Computed values

MgCdPd3Si in R3m
functional: MACE-MPA-0 (machine-learned potential)
mean atomic volume: 17 A^3/atom

rocksalt yttrium nitride, +2.4% shear strain between [001] and [110]
functional: HSE
calculated direct band gap: 1.481 eV
strain energy: 3.559 meV atom⁻¹
shear stress τ: 3.268 GPa
experiment: unstrained YN (Fm-3m): smallest direct gap = 1.45 eV (powder, optical absorption edge)